| formula | space group | system | theory | remark | result | experiment |
|---|---|---|---|---|---|---|
| tetragonal CaTiO3 | I4/mcm | +1% biaxial strain in the (001) plane | rigid-ion Morse (force field) | - | volume 11 Å³ per atom | unstrained CaTiO3 (I4/mcm): volume 11.76 Å³/atom (298 K, diffraction) |
| beta-tin nitride | - | +1% uniaxial strain along [0001] | CHGNet 0.3.0 (machine-learned potential) | - | volume 17 Å³ per atom | - |
| K2ClBr | C2/m | +2.25% shear strain between [100] and [010] | HSE06 | - | calculated band gap 5.8 eV | - |
| B1 yttrium bismuthide | - | - | PBE | - | density of states within about 0.2 eV of the Fermi level 0.152 states/eV per atom; mean Fermi velocity 7.429 10⁵ m/s; shear modulus (Hill average) 30.60 GPa; Young's modulus (Hill average) 77.19 GPa; elastic constant C11 129.5 GPa; elastic constant C12 16.03 GPa | - |
| PtCu2Al3 | P4/mmm | - | LDA | - | formation energy -0.5 eV per atom | - |
| vanadium dioxide(B) | - | - | LDA | - | net magnetic moment 0.3 μB per atom | - |
| RuCo3GeSi3 | R3 | +1.5% biaxial strain in the (0001) plane | PET-OMat-S (machine-learned potential) | - | volume 12 Å³ per atom | - |
| Sn4C3Ge | P3m1 | - | LDA | - | volume 18 Å³ per atom | - |
| AlTaO4 (aluminum tantalate) | P2/c | - | LAK | doubtful: it includes the strain energy of another functional's geometry | formation energy -3.3 eV per atom | - |
| BaSrTi2O6 (BST50) | I4mm | - | MACE-MPA-0 (machine-learned potential) | - | volume 13 Å³ per atom | - |
| YAl4BN6 | P3m1 | - | HSE06@PBE | - | calculated smallest direct gap 3.673 eV | - |
| IrPtCu2Al8 | C222 | - | MACE-MPA-0 (machine-learned potential) | - | volume 15 Å³ per atom | - |